First-principles data

V2Cu3O6 in No. 12
functional: r²SCAN+U
heat of formation: -1.6 eV atom⁻¹

Ni5SbTe7 in No. 12, no spin
functional: r²SCAN+rVV10
density ρ: 7.89 g/cc
cohesive energy E_c: 3.69 eV atom⁻¹
DOS(E_F): 0.54 per eV per atom

BaO in No. 216
functional: r²SCANh
atomic volume: 26 A^3/atom

Ti4GaB7 in Cmcm
functional: r²SCAN
atomic volume: 9 A^3/atom

CdY2S4 in No. 119
functional: r²SCAN+rVV10
heat of formation: -1.9 eV atom⁻¹

LaBaSbO5 in No. 2
functional: r²SCAN
atomic volume: 15 A^3/atom

Mg3O2S in No. 143
functional: r²SCAN+rVV10
density ρ: 3.10 g/cc
energy relative to competing phases: 115 meV/atom
cohesive energy E_c: 4.84 eV atom⁻¹

InZnGeN3 in No. 33
functional: r²SCAN
atomic volume: 13 A^3/atom

Rh3ScO6 in No. 7
functional: r²SCAN
atomic volume: 10 A^3/atom

Nb5Si2 in No. 12
functional: r²SCAN
heat of formation: -0.5 eV atom⁻¹

AlScCu2O4 in No. 15
functional: r²SCAN
density ρ: 4.85 g/cc
energy relative to competing phases: 45 meV/atom
cohesive energy E_c: 5.75 eV atom⁻¹

ScZn3AgSe5 in No. 156
functional: r²SCAN+rVV10
density ρ: 5.55 g/cc
energy relative to competing phases: 46 meV/atom
cohesive energy E_c: 3.56 eV atom⁻¹

KSbN2 in No. 122
functional: r²SCAN+rVV10
G-modulus: 33 GPa
Young's modulus of elasticity: 85 GPa

NbAsO3 in No. 71
functional: r²SCAN+rVV10
heat of formation: -2.1 eV atom⁻¹

Co2B6O12F3N in No. 148
functional: r²SCAN+U+rVV10
computed band gap: 2.7 eV

B-type Y2O3
functional: r²SCANh
heat of formation: -3.9 eV atom⁻¹
experimental value: Y2O3 (cubic, Ia-3): formation enthalpy = -1905 kJ/mol, or -3.949 eV/atom (thermochemical tables)